According to PBE+D3(BJ), hexagonal AuGaSeTe (space group P$\bar{6}$m2, hexagonal) (on the lattice of InGaSeTe) has a mean density of states in a window of roughly ±0.2 eV centred on E$_F$ of 0.357 states/eV per atom.

At the vdW-DF-cx level, orthorhombic TaWMo$_2$Se$_8$ (space group Pmm2, orthorhombic) (+0.75% biaxial strain in the (010) plane) shows a calculated E$_{gap}$ of 0.00 eV.

At the LAK level, monoclinic TaTi$_3$Si$_3$Ge (space group Pm, monoclinic) (remark: doubtful: it includes the strain energy of another functional's geometry) shows a ΔE$_f$ of -0.59 eV per atom.

According to PBEsol, hexagonal Pd$_4$GeTi (space group P$\bar{6}$m2, hexagonal) (at 6 GPa) has an average volume per atom of 14.3 Å3/atom.

At the PBE level, Heusler TaRu$_2$Al (space group Fm$\bar{3}$m, cubic) shows an average volume per atom of 14.7 Å3/atom.

At the PBE level, rhombohedral Li$_2$NbSbO$_6$ (space group R$\bar{3}$, rhombohedral) shows a unit-cell parameter a of 5.195 Å, a c-axis length of 13.85 Å, a mass per unit volume of 4.994 g cm⁻³ and an average distance from each atom to its closest neighbor of 1.987 Å.

According to HSE06@PBE, orthorhombic HfSi$_2$O$_6$ (space group C222, orthorhombic) has a calculated E$_{gap}$ of 6.63 eV.

According to r2SCAN, orthorhombic ordered Hf$_{0.25}$Zr$_{0.75}$O$_2$ (space group C222, orthorhombic) (+1.5% biaxial strain in the (001) plane) (remark: doubtful) has a harmonic mean of the directional hole effective masses of 1.281 m_e.

At the HSE06@PBE level, orthorhombic HfSnGe$_2$O$_8$ (space group Cmm2, orthorhombic) (+1.5% biaxial strain in the (001) plane) shows a calculated E$_{gap}$ of 3.44 eV.

At the SevenNet-0 (machine-learned potential) level, cubic LaZn (space group Pm$\bar{3}$m, cubic) (remark: without LO-TO splitting) shows an ω$_{max}$(Γ) of 98 cm^-1.

At the r2SCAN level, rhombohedral PdCoOTe (space group R3m, rhombohedral) (remark: doubtful: it includes the strain energy of another functional's geometry) shows a ΔE$_f$ of -0.32 eV per atom.

At the PBE level, orthorhombic Na$_6$Cl$_5$Br (space group Cmmm, orthorhombic) (-1.5% biaxial strain in the (010) plane, other dimensions held) shows an ε$_s$ of 6.2.

At the SevenNet-l3i5 (machine-learned potential) level, tetragonal Mn$_2$FeNi (space group P4/mmm, tetragonal) (remark: doubtful: it relaxed to a cell whose proportions differ from the given one's by over 8%) shows an elastic stiffness c44 of 99.21 GPa and a Poisson's ratio from the Hill-averaged bulk and shear moduli of 0.304.

According to PBEsol, hexagonal Ru$_5$Co (space group P$\bar{6}$m2, hexagonal) has a mass per unit volume of 12.13 g cm⁻³, an average distance from each atom to its closest neighbor of 2.574 Å, a unit-cell parameter a of 2.672 Å, a c-axis length of 12.49 Å and a ⟨d$_{NN}$⟩ (Co site, 12-fold coordination) of 2.601 Å.

At the vdW-DF-C09 level, β-CuSe (-1.6% biaxial strain in the (001) plane) shows an average volume per atom of 19.1 Å3/atom. In experiments on unstrained CuSe (P63/mmc), the volume is 19.31 Å³/atom (diffraction).

According to PBE, tetragonal ordered Hf$_{0.75}$Zr$_{0.25}$Se$_2$ (space group P$\bar{4}$2m, tetragonal) has a m$_e$* of 0.44 m_e.

According to PET-OMAD-S (machine-learned potential), rhombohedral Al$_2$CS (space group R3m, rhombohedral) (+1% uniaxial strain along [11-20]) (remark: without LO-TO splitting) has an ω$_{max}$(Γ) of 725 cm^-1.

According to HSE06@PBE, orthorhombic ordered Ga$_{0.75}$Al$_{0.25}$P$_{0.25}$As$_{0.75}$ (space group Amm2, orthorhombic) (+0.8% uniaxial strain along [010]) has a calculated E$_{gap}$ of 1.39 eV.

At the PET-MAD-S 1.6+D3(BJ) (machine-learned potential) level, rhombohedral In$_6$GaAs$_7$ (space group R3m, rhombohedral) shows an average volume per atom of 27.2 Å3/atom.

At the SevenNet-0 (machine-learned potential) level, monoclinic KFeSe$_2$ (space group C2/c, monoclinic) (+1.5% biaxial strain in the (001) plane, other dimensions held) shows an elastic strain energy of 1.003 meV per atom and an average in-plane stress (σ$_{xx}$ + σ$_{yy}$)/2 (tensile > 0) of 0.362 GPa.

At the PBE level, Ag9InSnSb (space group P4mm) shows a mean density of states in a window of roughly ±0.4 eV centred on E$_F$ of 0.313 states/eV per atom.

According to PET-OMat-S+D3(BJ) (machine-learned potential), cubic GaAs has an average volume per atom of 23.0 Å3/atom. Measurements on it find a volume of 22.59 Å³/atom (diffraction).

At the PET-MAD-S 1.6+D3(BJ) (machine-learned potential) level, monoclinic ZnV$_2$O$_6$ (space group C2, monoclinic) (at 10 GPa) shows an average volume per atom of 10.0 Å3/atom. In experiments on ZnV2O6 (C2) at ambient pressure, the volume is 11.07 Å³/atom (diffraction).

According to LDA, orthorhombic ordered CsNbI$_{1.5}$Br$_{1.5}$ (space group Amm2, orthorhombic) (-1% biaxial strain in the (001) plane) has a longest Br bond length in the first coordination shell of 2.738 Å and a strain component in the direction normal to (001) of 1.032 %.